Simulation summary

Compound & Symmetry & System & Functional & Remark & Result & measured \\
\hline
K2In2PbSn & P4mm & - & HSE06 & doubtful & electronic density of states near the Fermi level (within about 0.4 eV) 0.203 states/eV per atom & - \\
Ca$_{6}$Ge$_{2}$O & Fm-3m, #225 & lattice parameters set to Ca$_{6}$Sn$_{2}$O values & HSE06 & - & average nearest-neighbor distance 2.650 Å; ⟨d$_{NN}$⟩ (Ge site, 12-fold coordination) 3.487 Å & - \\
CuAu-ordered CuInS2 & P-4m2 & - & PET-OMat-S+D3(BJ) (machine-learned potential) & without LO-TO splitting & highest phonon wavenumber at q = 0 (without LO–TO splitting) 306 cm^-1 & CuInS2 (I-42d): highest zone-centre phonon 328 cm⁻¹ (infrared spectroscopy) \\
HfTiTa$_{6}$Si$_{4}$ & Amm2, #38 & - & r²SCAN & - & average volume per atom 16.2 Å³/atom & - \\
SrLaKSSe$_{2}$ & Cmcm, #63 & - & HSE06 & - & average volume per atom 60.9 Å³/atom & - \\
Rh3NiGa2 & P-3m1 & +1.5% shear strain between [0001] and [11-20] & PBEsol & doubtful: two programs disagree under PBEsol & spin polarization around the Fermi energy -21.72 % & - \\
Ge$_{3}$As$_{4}$ & P-43m, #215 & - & PBEsol on HSE06 bands + spin-orbit coupling & - & orientation-averaged electron mobility at 300 K 560.0 cm² V⁻¹ s⁻¹; one-third of the trace of the hole mobility tensor at 300 K 69.32 cm² V⁻¹ s⁻¹ & - \\
Sr$_{2}$SiO$_{4}$ (strontium orthosilicate) & I4/mmm, #139 & - & PBEsol & without LO-TO splitting & highest phonon wavenumber at q = 0 (without LO–TO splitting) 611 cm^-1 & - \\
AuZn$_{2}$AlTe$_{4}$ & I-42m, #121 & - & HSE06 & - & m$_{e}$* 0.11 m_0 & - \\
CuCNSe & R3m, #160 & - & PET-OMAD-S (machine-learned potential) & - & elastic stiffness c44 7.57 GPa; Poisson's ratio (Hill) 0.360; longitudinal wave speed c$_{L}$ in a polycrystal 4.203 km/s; aggregate shear-wave velocity V$_{S}$ 1.967 km/s; Debye temperature from elastic constants 246.6 K & - \\
Cu$_{2}$SbTe & P-6m2, #187 & - & LDA (VWN) & - & electronic density of states near the Fermi level (within about 0.2 eV) 0.460 states/eV per atom & - \\
V$_{2}$GaC & R3m, #160 & - & LAK & - & electronic density of states near the Fermi level (within about 0.2 eV) 0.544 states/eV per atom; average band velocity magnitude at E$_{F}$ 3.215 10⁵ m/s & - \\
BaV2O6 & Pbam & on the lattice of BaNb2O6 & HSE06 & - & computed direct gap E$_{g}$,dir 3.073 eV & - \\
In$_{2}$B$_{2}$NSb$_{3}$ & P3m1, #156 & - & LDA & - & electronic density of states near the Fermi level (within about 0.2 eV) 0.195 states/eV per atom & - \\
Ga$_{3}$Al$_{2}$As$_{4}$Sb & R3m, #160 & - & PBEsol & - & shear modulus (VRH average) 36.77 GPa; isotropic Young's modulus in the Voigt–Reuss–Hill (VRH) scheme 92.73 GPa; elastic stiffness c11 118.0 GPa; elastic stiffness c12 40.92 GPa; elastic stiffness c13 33.02 GPa; elastic stiffness c33 131.8 GPa & - \\
Ti$_{2}$VCN$_{2}$ & Cm, #8 & - & HSE06 & - & computed bandgap energy 0.00 eV & - \\
Zr$_{4}$Fe$_{2}$Pt$_{2}$Bi$_{3}$Sb & C2, #5 & - & r²SCAN+rVV10 & doubtful & m$_{e}$* 2.21 m_0 & - \\
CuHg$_{2}$BS$_{4}$ & I-4, #82 & -0.75% strain applied along the [100] axis & r²SCAN & - & lowest ω$_{opt}$(Γ) (< 0 if imaginary) 34.56 cm^-1 & - \\
AgAlO2 & Pna21 & +4.5% uniaxial strain along [001] & GW (G₀W₀@PBEsol) & - & computed bandgap energy 2.22 eV & unstrained AgAlO2 (orthorhombic β, Pna21): band gap 2.95 eV \\
TiMo2Si2C5 & P3m1 & - & PET-MAD-S 1.6 (machine-learned potential) & - & elastic stiffness c44 51.43 GPa; Poisson's ratio (Hill) 0.319; longitudinal wave speed c$_{L}$ in a polycrystal 7.892 km/s; aggregate shear-wave velocity V$_{S}$ 4.069 km/s; Debye temperature from elastic constants 596.1 K & - \\
AlBN$_{2}$ & R3m, #160 & under an applied pressure of 1.5 GPa & PET-OMat-S (machine-learned potential) & - & direction-averaged lattice contribution to the thermal conductivity at 300 K 26.38 W/m·K; lattice contribution to the thermal conductivity normal to the c axis at 300 K 20.99 W/m·K; phonon thermal conductivity along the c-axis at 300 K 37.17 W/m·K; average lattice thermal conductivity of the isotopically pure crystal at 300 K 26.64 W/m·K & - \\
TaMn$_{2}$S$_{6}$ & C2/m, #12 & - & rVV10 & - & formation enthalpy -0.86 eV/atom & - \\
HfAu$_{4}$Ag & C2/m, #12 & - & SevenNet-0 (machine-learned potential) & - & formation enthalpy -0.33 eV/atom & - \\
AuAg & Pmma & - & PET-MAD-S 1.6 (machine-learned potential) & - & average volume per atom 17.7 Å³/atom & - \\